DFT results

compound, symmetry, experiment, method, bulk modulus [GPa]
α-AgGaO2, R-3m, "bulk modulus = 172 GPa (delafossite, powder, high-pressure X-ray diffraction)", r²SCAN, 160
SrNi2P4, Fddd, -, r²SCAN, 110
Sr3AsP2, P-62m, -, r2SCAN+rVV10, 48
CsAsF6, R-3, -, r²SCAN, 15
LiSrAsO4, P6_1, -, r²SCAN, 67
LiV(PO4)(OH), P-1, -, r2SCAN+U+rVV10, 96
zircon (ZrSiO4), -, "bulk modulus = 233.3 GPa (zircon, 293 K, resonant ultrasound spectroscopy)", r²SCAN, 226
Ti2VO5, Cmcm, -, r2SCAN+U, 190
Li5IrZn2, Pbam, -, r²SCAN, 44
LiNbO3-type gallium ferrite, -, "bulk modulus = 223 GPa (powder, synchrotron X-ray diffraction in a diamond anvil cell)", r²SCAN, 223
YNi2Ge2, I4/mmm, -, r²SCAN, 129
ScTi2N3, P-3m1, -, r²SCAN, 267
CaCdZn2Te4, I-42m, -, r2SCAN+rVV10, 41
CaCu4Sn, F-43m, -, r²SCAN, 100
BaSc2O4, C2/c, -, r²SCAN, 129
CaAg4Ga2, P4_2/mnm, -, r²SCAN, 79